SrPt2GaAl intermetallic (I-4m2, no. 119) was studied in OFR2, where its D(E) averaged from about 0.2 eV below to about 0.2 eV above EF equals 0.463 states/eV per atom. In experiments on unstrained Cs2AgBiBr6 (cubic double perovskite, Fm-3m), the band gap is 1.87 eV (300 K, optical absorption). Within PBEsol, elpasolite CABB (under biaxial strain of +1.2% in the (001) plane) is found to have a calculated band gap Eg of 1.03 eV. Within LDA, ordered PbMgS0.5Se1.5 (P4mm, no. 99) (under biaxial strain of -1.5% in the (110) plane) is found to have a me* of 0.21 m_e. Nb10Si7 (niobium silicide) (P-31m, no. 162) was studied in PBEsol (remark: without LO-TO splitting), where its highest phonon wavenumber at q = 0 (without LO–TO splitting) equals 445 cm-1. Within SevenNet-l3i5 (machine-learned potential), InGaMgO4 (R3m) is found to have a heat of formation of -2.01 eV per atom. Mg3TeSe2 (Immm, no. 71) (under biaxial strain of -2% in the (010) plane) was studied in RS-DDH, where its calculated band gap Eg equals 1.54 eV. Within HSE06, ordered Cd0.2Zn0.8S0.4Se0.6 (R3m, no. 160) (under biaxial strain of +2.4% in the (0001) plane) is found to have an a-axis lattice constant of 4.109 angstrom, a cell length c of 48.49 angstrom, a theoretical density of 4.741 g/cc, a mean nearest-neighbour distance of 2.427 angstrom, a shortest Zn–neighbor distance in the first coordination shell of 2.343 angstrom and a longest Zn bond length in the first coordination shell of 2.499 angstrom. Within mBEEF, ordered HfS1.2Te0.8 (P3m1, no. 156) (remark: doubtful: it includes the strain energy of another functional's geometry) is found to have a heat of formation of -1.36 eV per atom. Within r2SCAN, Ag2CeN2 (silver cerium nitride) (P-3m1, no. 164) (under biaxial strain of +1.2% in the (0001) plane) is found to have a relative change in the (0001) interplanar spacing of -1.748 %. Within HSE06, ZrTaPd8 (Cmmm) is found to have a calculated band gap Eg of 0.00 eV. Within r2SCAN, FeIr3 (Pm-3m) (-0.8% uniaxial strain along [001]) is found to have a net magnetization of 0.00 μB/atom. Within PBEsol+SOC, Co3Pd intermetallic (P6_3/mmc, no. 194) (moments aligned ferromagnetically) is found to have a D(E) averaged from about 0.2 eV below to about 0.2 eV above EF of 0.722 states/eV per atom, a maximum spin magnetic moment on a single atom of 1.782 μB and a magnitude of the largest atomic orbital magnetic moment of 0.077 μB. As measured, unstrained ZnTe (F-43m) has an electron mass of 0.13 m_e. Within HSE06, ZnTe (P6422) (-1% biaxial strain in the (10-10) plane) is found to have a me* of 0.09 m_e. ordered Hg0.2Zn0.8Se0.2Te0.8 (Cm, no. 8) (under an applied pressure of 6 GPa) was studied in HSE06, where its calculated minimum direct band gap equals 1.717 eV. Within PBEsol, Cu2Ni3Sn2 intermetallic (C2/m, no. 12) (under an applied pressure of 6 GPa) is found to have a D(E) averaged from about 0.2 eV below to about 0.2 eV above EF of 0.581 states/eV per atom. Ga3YB4O12 (R32, no. 155) (under an applied pressure of 16 GPa) was studied in r2SCAN, where its V/N equals 8.9 Å^3/atom.